Ba4Mg2In2Si3Ge (Fmm2) (under uniaxial strain of -0.5% in the [001] direction) was studied in GGA-PBEsol, where its volume equals 29.7 Å³ per atom.
GeBi2In2Te7 (P-3m1) was studied in LDA, where its volume equals 30.4 Å³ per atom.
Within rev-vdW-DF2, HfZr2TaSe8 (C2/m) is found to have a volume of 24.5 Å³ per atom.
Sn2SbAuTe5 (P3m1) was studied in GGA-PBE, where its volume equals 30.6 Å³ per atom.
Within GGA-PBEsol, NaAgCl2 (R3m) is found to have a volume of 27.1 Å³ per atom.
rock-salt BaS (Fm-3m) (at 3 GPa) was studied in revTPSS, where its volume equals 31.0 Å³ per atom. Experiment gives BaS (Fm-3m) at ambient pressure a volume of 32.58 Å³/atom (diffraction).
Within PET-MAD-S 1.6 (machine-learned potential), NiAs-type MoN (P63/mmc) (+1.2% uniaxial strain along [0001]) is found to have a volume of 10.0 Å³ per atom. Experimentally, unstrained MoN (P63mc) has a volume of 10.01 Å³/atom (diffraction).
rutile vanadium dioxide was studied in GGA-PBE, where its volume equals 10.0 Å³ per atom. In the lab, VO2 (P42/mnm) shows a volume of 9.77 Å³/atom (diffraction).
Within r²SCAN, LuScGa6N8 (C2/m) is found to have a volume of 10.3 Å³ per atom.
Within SevenNet-0 (machine-learned potential), Sn2SiGeO8 (Cmmm) (at 8 GPa) is found to have a volume of 10.3 Å³ per atom.
Al3As2Sb (I-4m2) was studied in GGA-PBEsol, where its volume equals 24.9 Å³ per atom.
Within MACE-MPA-0 (machine-learned potential), FeIr6Co (P4/mmm) (remark: not the ground state) is found to have a volume of 13.9 Å³ per atom.
rhombohedral lanthanum orthoferrite (R-3c) (FM) was studied in SCAN (remark: doubtful), where its volume equals 12.0 Å³ per atom. Measurements on LaFeO3 (Pnma) find a volume of 12.11 Å³/atom (diffraction).
Within SevenNet-l3i5 (machine-learned potential), PbZrO3 (PZO) (Amm2) is found to have a volume of 15.2 Å³ per atom. When it is measured, the volume is 14.36 Å³/atom (diffraction).
Within PET-OMAD-S (machine-learned potential), Li4SrSe2I2 (P4/mmm) (+1% uniaxial strain along [110]) is found to have a volume of 27.5 Å³ per atom.
ordered ZnS0.5Se0.5 (P3m1) was studied in r²SCAN, where its volume equals 21.1 Å³ per atom.
TiAl3 (titanium trialuminide) (C2/m) was studied in r²SCAN, where its volume equals 16.2 Å³ per atom.
Within PET-OMat-S (machine-learned potential), ordered Sn0.25Si0.25Ge0.5 (P3m1) (biaxially strained by +1.5% in the (0001) plane) is found to have a volume of 26.4 Å³ per atom.
ordered Ge0.2Si0.8C (I-4) was studied in PET-MAD-S 1.6 (machine-learned potential), where its volume equals 10.7 Å³ per atom.
Within GGA-PBE, RuCoAl2 (P4/mmm) is found to have a volume of 12.6 Å³ per atom.
Within GGA-PBE, CoPtPdAg (Pmmm) is found to have a volume of 15.1 Å³ per atom.
Within SevenNet-0 (machine-learned potential), LaYSc2In2N6 (C2) (at 2 GPa) is found to have a volume of 13.5 Å³ per atom.
SrHg2 (P6/mmm) was studied in PET-MAD-S 1.6 (machine-learned potential), where its volume equals 28.7 Å³ per atom. Measurements on SrHg2 (P6/mmm) find a volume of 27.13 Å³/atom (diffraction).
Pt2PdNiSi4 (Pm) (biaxially strained by -1.2% in the (100) plane) was studied in GGA-PBE, where its volume equals 14.3 Å³ per atom.